orthorhombic In₂AlAs₂Sb (Imm2) by LDA → volume 27 Å³/atom
monoclinic SnGe₂Se₃ (C2/m), (010) biaxial strain, ε = +1.5% by GGA-PBE → longest distance from Sn to its first shell of neighbours 3.154 Å, strain normal to the (010) plane -0.750 %
trigonal Co₂Pd (P3̄m1), (0001) biaxial strain, ε = -3% by r²SCAN (remark: without LO-TO splitting) → highest zone-center phonon 289 cm-1
monoclinic LiCrS₂ (C2/m), (001) biaxial strain, ε = -0.8% by MACE-MPA-0 (machine-learned potential) → volume 16 Å³/atom [lab value: unstrained LiCrS2 (P-3m1): volume = 15.57 Å³/atom (diffraction)]
Fe2Co3PtNi2 (Pmmm), -1% biaxial strain in the (001) plane by GGA-PBEsol → magnetic moment 1.5 μB/atom
rhombohedral scandia (R3̄c), -1% [0001] uniaxial strain by CHGNet 0.3.0 (machine-learned potential) → volume 12 Å³/atom [lab value: unstrained Sc2O3 (Ia-3): volume = 11.89 Å³/atom (296 K, diffraction)]
orthorhombic CsInSeTe (Pmm2) by PET-MAD-S 1.6 (machine-learned potential) → lowest optical phonon at the zone centre (negative if imaginary) 25.46 cm⁻¹
tetragonal Au₅HI₄ (I4/mmm) by rVV10 (remark: without LO-TO splitting) → highest zone-center phonon 132 cm-1